DFT results

NaLaO2 (space group R-3m) / GGA-PBE / atomic volume: 17 Å3/atom
PbHgSeTe (space group R3m), at 1.5 GPa / r²SCAN / atomic volume: 28 Å3/atom
BaPO3 (space group No. 14), +3% strain applied along the [100] axis / GGA-PBE / atomic volume: 18 Å3/atom
AlGaP2 (space group No. 156) / GGA-PBEsol / atomic volume: 20 Å3/atom
γ-Ca3P2O8 / DFT-LDA / atomic volume: 11 Å3/atom [lab value: volume = 11.42 Å³/atom (diffraction)]
FeMg2ClBr5 (space group No. 156) / rVV10 / atomic volume: 25 Å3/atom
PdPtSi (space group No. 6), +1.5% (001) biaxial strain / GGA-PBEsol / atomic volume: 14 Å3/atom
Mg3Cu3P4 (space group No. 215) / GGA-PBEsol / atomic volume: 17 Å3/atom
spinel Cr2MgO4 / MACE-MPA-0 (machine-learned potential) (remark: not the ground state) / atomic volume: 11 Å3/atom [lab value: volume = 10.33 Å³/atom (diffraction)]
Pb2SiSe4 (space group P21/c), -1.5% biaxial strain in the (001) plane / GGA-PBEsol / atomic volume: 27 Å3/atom [lab value: unstrained Pb2SiSe4 (P21/c): volume = 27.97 Å³/atom (diffraction)]
MoWTe4 (space group No. 187) / vdW-DF-cx / atomic volume: 25 Å3/atom
Hf2BiKO6 (space group No. 38), pressure: 10 GPa / PET-OMAD-S (machine-learned potential) / atomic volume: 13 Å3/atom
ZnGaPS (space group R3m) / PET-OMAD-S (machine-learned potential) / atomic volume: 20 Å3/atom
beta-Sc / r²SCAN / atomic volume: 25 Å3/atom [lab value: Sc (P63/mmc): volume = 25.00 Å³/atom (diffraction)]
SnGeSb4Se8 (space group P2/m) / revPBE / atomic volume: 27 Å3/atom
SnGeSi2O8 (space group No. 44), +1% strain applied along the [010] axis / r²SCAN / atomic volume: 9 Å3/atom
RuVO4 (space group Cmmm), +1% biaxial strain in the (001) plane / GGA-PBEsol / atomic volume: 10 Å3/atom
Nb8As3P5 (space group No. 8), +1% (001) biaxial strain / PET-OMat-S (machine-learned potential) / atomic volume: 17 Å3/atom
PbNi4V4Si3 (space group No. 215) / GGA-PBE / atomic volume: 15 Å3/atom
tetragonal TiPbO3, pressure: 8 GPa / GGA-PBE / atomic volume: 12 Å3/atom [lab value: TiPbO3 (P4mm) at ambient pressure: volume = 12.66 Å³/atom (90 K, diffraction)]
Ga3In2As5 (space group No. 5), -3.6% strain applied along the [100] axis / PBE+D3 / atomic volume: 25 Å3/atom
β-Mg3As2 (space group P-3m1) / r²SCAN / atomic volume: 21 Å3/atom [lab value: Mg3As2 (Pn-3m): volume = 22.70 Å³/atom (diffraction)]
FeMoTi2 (space group No. 10) / MACE-MPA-0 (machine-learned potential) / atomic volume: 15 Å3/atom
In3GaAs2Bi2 (space group No. 115) / GGA-PBE / atomic volume: 33 Å3/atom
CdO (space group No. 225) / PBE+rVV10L / atomic volume: 13 Å3/atom [lab value: volume = 12.94 Å³/atom (diffraction)]
NbMo2TiS8 (space group No. 156) / PBE+D3(BJ) / atomic volume: 18 Å3/atom
Hf2Zr3O10 (space group R-3m), at 2 GPa / TPSS / atomic volume: 11 Å3/atom
TiZrSi2 (space group No. 47), pressure: 4 GPa / GGA-PBEsol / atomic volume: 15 Å3/atom
Sn2PbBaO6 (space group No. 123), -0.8% strain applied along the [110] axis / r²SCAN+rVV10 / atomic volume: 14 Å3/atom
BiSe3 (space group No. 160) / PET-OMat-S (machine-learned potential) / atomic volume: 26 Å3/atom
CrB-type HfAl (space group Cmcm), at 20 GPa / GGA-PBE / atomic volume: 17 Å3/atom
Co2AlO4 (space group Fd-3m) / GGA-PBEsol / atomic volume: 10 Å3/atom